Calculated properties

1. IrZnCuGa (space group No. 216): optB88-vdW atomic volume 14.0 Å³ per atom
2. delta-hafnium nitride: PET-OMAD-S (machine-learned potential) atomic volume 11.4 Å³ per atom [experimental value: volume = 11.53 Å³/atom (diffraction)]
3. Mo2Ru (space group No. 67): SevenNet-l3i5 (machine-learned potential) atomic volume 15.4 Å³ per atom
4. W2TaB2 (space group No. 127): SevenNet-0 (machine-learned potential) atomic volume 12.1 Å³ per atom
5. In7As2Sb5 (space group R3m), -0.75% uniaxial strain along [11-20]: DFT (PBEsol) atomic volume 32.7 Å³ per atom
6. Ti4MoCu3 (space group No. 123): MACE-MPA-0 (machine-learned potential) atomic volume 14.9 Å³ per atom
7. Cs2KOI (space group No. 123): TM atomic volume 36.5 Å³ per atom
8. B1 magnesium telluride: PET-MAD-S 1.6 (machine-learned potential) atomic volume 26.4 Å³ per atom [experimental value: MgTe (P63mc): volume = 32.42 Å³/atom (diffraction)]
9. Y2ZnPt3 (space group No. 166): PET-OMat-S (machine-learned potential) atomic volume 18.7 Å³ per atom
10. Zr3Ti3CuSe2 (space group No. 189): vdW-DF2 atomic volume 19.0 Å³ per atom
11. Hf6CNO (space group P312), -4.5% uniaxial strain along [1-100]: DFT (r2SCAN) atomic volume 15.2 Å³ per atom
12. ordered Mg1.5Cd0.5Pd3Si (space group No. 160): BEEF-vdW atomic volume 16.8 Å³ per atom
13. TiNbWAl (space group P4mm), at 2.5 GPa: revTPSS atomic volume 16.0 Å³ per atom
14. SrSiAsP (space group No. 24): hybrid DFT (HSE06) atomic volume 24.1 Å³ per atom
15. In2Ga4Te3SSe2 (space group Cm): rVV10 atomic volume 30.0 Å³ per atom
16. chalcopyrite CuBTe2: DFT (PBEsol) atomic volume 21.2 Å³ per atom
17. Ti6MoAlC4 (space group No. 187): PET-MAD-S 1.6 (machine-learned potential) atomic volume 12.6 Å³ per atom
18. GaAl5N3P3 (space group P3m1): PET-OMat-S (machine-learned potential) atomic volume 15.2 Å³ per atom
19. La2Al2SeS3 (space group Cm): hybrid DFT (HSE06) atomic volume 22.9 Å³ per atom
20. ordered AlTe0.25Se0.25S0.5 (space group No. 160), P = 2 GPa: r2SCAN+rVV10+SOC atomic volume 23.5 Å³ per atom
21. MgPb3SnS5 (space group No. 160), under uniaxial strain of -1.2% in the [0001] direction: PET-OMAD-S (machine-learned potential) atomic volume 23.5 Å³ per atom
22. YZrBi (space group No. 129): SevenNet-0 (machine-learned potential) atomic volume 27.2 Å³ per atom
23. La4Cu3Ge (space group No. 25), (001) in-plane biaxial strain of +0.8%: DFT (PBEsol) atomic volume 24.2 Å³ per atom
24. Ti4Co7Ni (space group No. 10), P = 5 GPa: hybrid DFT (HSE06) atomic volume 11.5 Å³ per atom
25. MgTiSe3 (space group No. 148): PET-OMat-S (machine-learned potential) atomic volume 22.6 Å³ per atom
26. GaAlSe3 (space group No. 161): DFT (r2SCAN) atomic volume 21.0 Å³ per atom
27. MgCu2In (space group No. 225): DFT (LDA) atomic volume 14.7 Å³ per atom
28. Ba4O3 (space group No. 215): DFT (r2SCAN) atomic volume 31.8 Å³ per atom
29. Ca3SiO5 (tricalcium silicate) (space group No. 215): DFT (PBEsol) atomic volume 13.4 Å³ per atom [experimental value: Ca3SiO5 (Cm): volume = 13.36 Å³/atom (diffraction)]
30. NbNiCo4 (space group No. 216): DFT (r2SCAN) atomic volume 12.0 Å³ per atom
31. HfSn2GeO8 (space group No. 10): N12 atomic volume 11.3 Å³ per atom
32. Ge7C (space group No. 8): DFT (PBEsol) atomic volume 19.8 Å³ per atom